DFT results

According to r2SCAN, Ta₃N₂ in P6₃/mcm, no. 193 has a volume per atom of 12.6 Å³/atom.
According to PBE, HfTaN₂ in P6₃/mmc, no. 194 has a volume per atom of 11.2 Å³/atom.
At the r2SCAN level, tetragonal CsAuBr3 perovskite in I4/mmm shows a volume per atom of 34.9 Å³/atom.
At the r2SCAN level, Nb₂CoRhB₂ in Pmc2₁, no. 26 shows a volume per atom of 11.6 Å³/atom.
At the r2SCAN level, Eu₂Lu₄Al₅ in I4/mmm, no. 139 shows a volume per atom of 23.9 Å³/atom.
In experiments on EuTe (Fm-3m), the volume is 35.68 Å³/atom (diffraction). According to PBE, rock-salt europium monotelluride in Fm-3m, no. 225 has a volume per atom of 34.9 Å³/atom.
According to PBE, FrFeCoAs₂ in P4/nmm, no. 129 has a volume per atom of 22.9 Å³/atom.
According to r2SCANh, Cs2TeO3 in P63cm has a volume per atom of 24.7 Å³/atom.
According to r2SCAN+U, NiSbO₄ in P2/c, no. 13 has a volume per atom of 10.3 Å³/atom.
At the r2SCAN level, Ta₃C₂N in P-3m1, no. 164 shows a volume per atom of 11.0 Å³/atom.
When LaN (Fm-3m) is measured, the volume is 18.50 Å³/atom (diffraction). According to r2SCAN, rock-salt LaN in Fm-3m has a volume per atom of 18.7 Å³/atom.
At the r2SCAN+rVV10 level, SrNi2O4Br in P21/m shows a volume per atom of 15.7 Å³/atom.
According to r2SCAN+rVV10, Tl₂HgSnSe₄ in I-42m, no. 121 has a volume per atom of 27.9 Å³/atom.
As measured, UO3 (Pm-3m) has a volume of 18.06 Å³/atom (diffraction). According to r2SCAN, UO₃ (uranic oxide) in P2/m, no. 10 has a volume per atom of 18.8 Å³/atom.
At the r2SCAN+rVV10 level, K2NaCoCl6 in C2/m shows a volume per atom of 24.5 Å³/atom.
When CsBF4 (Pnma) is measured, the volume is 18.12 Å³/atom (diffraction). At the r2SCAN+rVV10 level, CsBF₄ (cesium fluoborate) in I4₁/amd, no. 141 shows a volume per atom of 18.8 Å³/atom.
According to HSEsol, CuAlTe2 in I-42d has a volume per atom of 26.8 Å³/atom.
According to r2SCAN+rVV10, Hg(NO₃)₂ in P2₁/c, no. 14 has a volume per atom of 12.2 Å³/atom.
According to r2SCAN, Th₆Ni₅Bi₈ in I-4, no. 82 has a volume per atom of 24.6 Å³/atom.
At the r2SCAN level, Sc₂Cl₃ (scandium sesquichloride) in C2/m, no. 12 shows a volume per atom of 23.3 Å³/atom.
At the r2SCAN level, ReMn₃B₄ in Pm, no. 6 shows a volume per atom of 9.0 Å³/atom.
At the r2SCAN level, LiSrAlAs₂ in P2/m, no. 10 shows a volume per atom of 22.8 Å³/atom.
According to r2SCAN, WReNi2 in Pmmn has a volume per atom of 12.8 Å³/atom.
At the HSE06 level, LiCuMnS₂ in Fdd2, no. 43 shows a volume per atom of 18.2 Å³/atom.
According to r2SCAN, BaPd in Cmcm, no. 63 has a volume per atom of 30.6 Å³/atom.
According to r2SCAN, Fe₄RuRh₃ in Cmmm, no. 65 has a volume per atom of 13.4 Å³/atom.
At the r2SCAN level, ErRe2Si2 in Pmmn shows a volume per atom of 17.0 Å³/atom.
At the r2SCAN+U level, Lu₂CoMoO₆ in P2₁/m, no. 11 shows a volume per atom of 11.5 Å³/atom.
At the r2SCAN level, HfBe₂C₂ in P-3m1, no. 164 shows a volume per atom of 9.2 Å³/atom.
At the r2SCAN+rVV10 level, CsK₂P in Fm-3m, no. 225 shows a volume per atom of 32.5 Å³/atom.
According to r2SCAN+U, BiCo2F9 in C2 has a volume per atom of 13.7 Å³/atom.
At the PBE level, ScHfSi in Fmmm, no. 69 shows a volume per atom of 19.3 Å³/atom.